Calculated properties

With DFT-r2SCAN, we obtain for AuGa₃Hf₂Sc₃ [P6₃/mcm, no. 193] an energy of formation of -0.55 eV/atom. Calculations on β-GaSe [P6₃/mmc, no. 194] with HSE06+D3 yield a theoretical least direct gap of 1.82 eV, a density of 5.21 g/cm³ and an energy above competing phases of -88 meV/atom. In experiments on it, the smallest direct gap is 1.97 eV (powder, diffuse reflectance) and the density is 5.03 g/cm³ (hexagonal). With DFT-r2SCAN, we obtain for CoMg₃O₄ [Pm3̄m, no. 221] a density of 4.35 g/cm³ and a cohesive energy of 5.15 eV/atom. With DFT-HSE06, we obtain for BiCu3S3 [R3c] a theoretical least direct gap of 2.12 eV. Measurements on BiCu3S3 (P212121) find a smallest direct gap of 1.18 eV (film, 80 K, optical absorption onset). Calculations on CsCuO₂ [Cmcm, no. 63] with DFT-r2SCAN yield a theoretical least direct gap of 1.64 eV. Calculations on HgI₂Li₂S [Cmc2₁, no. 36] with r²SCAN+rVV10 yield a density of 4.72 g/cm³, an energy above competing phases of -5 meV/atom and a cohesive energy of 2.66 eV/atom. With HSE06+D3, we obtain for BeBr₂FrH [P2₁2₁2₁, no. 19] a volume of 27.4 Å³/atom. With DFT-HSE06, we obtain for Pt₃Rb₂S₄ [Fddd, no. 70] a theoretical least direct gap of 2.71 eV. With r²SCAN+U, we obtain for CsF₃Mo [P4/mmm, no. 123] a density of 4.95 g/cm³ and an energy above competing phases of 254 meV/atom. Calculations on AuBr₇Te [P1̄, no. 2] with r²SCAN+D4 yield a net moment of 0.00 μB/atom. Calculations on GeIn₂Pd₃Pt₃ [P6̄2m, no. 189] with DFT-r2SCAN yield a volume of 16.6 Å³/atom. With r²SCAN+U, we obtain for LiMn₂O₆P [P1̄, no. 2] (remark: the magnetic order is undecided) a largest atomic moment of 4.15 μB, a magnetisation of 0.00 T and a lead of parallel spins over the best other order of 0.0 meV per magnetic atom.